We ran DFT-PBEsol on KLaIrO4 [I4mm, no. 107] and found that its volume is 14 Å³ per atom.
We ran rigid-ion Morse (force field) on SnSiO4 [P-421m, no. 113] ((001) in-plane biaxial strain of +1.5%) and found that its volume is 10 Å³ per atom.
When iron(II) fluoride [P42/mnm, no. 136] is calculated with DFT-PBEsol (remark: not the ground state), the volume is 12 Å³ per atom. In the lab, it shows a volume of 12.17 Å³/atom (diffraction).
We ran DFT (LDA) on ZrSSe [P3m1, no. 156] and found that its volume is 23 Å³ per atom.
We ran DFT-r2SCAN on VNiSi [F-43m, no. 216] and found that its volume is 13 Å³ per atom.
We ran DFT-PBE on Na2HgGeO4 [Pmm2, no. 25] (at 4.5 GPa) and found that its volume is 12 Å³ per atom.
We ran CHGNet 0.3.0+D3(BJ) (machine-learned potential) on GeSiN2O [Cm, no. 8] and found that its volume is 13 Å³ per atom.
We ran DFT-PBEsol on zirconium titanate [P21/m, no. 11] (at 6 GPa) and found that its volume is 10 Å³ per atom.
We ran PBE+D4 on CuPO2H2 [C2/m, no. 12] and found that its volume is 12 Å³ per atom.
When BSb [P63/mmc] is calculated with DFT (LDA), the volume is 22 Å³ per atom.
We ran DFT-r2SCAN on Ba3ZrHf2O9 [P4/mmm, no. 123] and found that its volume is 15 Å³ per atom.
When tantalum nitride [P63mc, no. 186] is calculated with PET-MAD-S 1.6 (machine-learned potential), the volume is 13 Å³ per atom. As measured, TaN (P6/mmm) has a volume of 11.31 Å³/atom (diffraction).
We ran DFT-PBEsol on Ge5SnSiC5 [Pm, no. 6] (uniaxially strained by +0.5% along [010]) and found that its volume is 14 Å³ per atom.
We ran r²SCAN+D3(BJ) on Hg2Zn5S6Te [R3m] (+1% biaxial strain in the (0001) plane) and found that its volume is 22 Å³ per atom.
We ran DFT-PBEsol on Sc2CO [P-6m2, no. 187] and found that its volume is 14 Å³ per atom.
We ran PBE+D3(BJ) on BiSb3Te6 [R3m] (+1.2% uniaxial strain along [1-100]) and found that its volume is 32 Å³ per atom.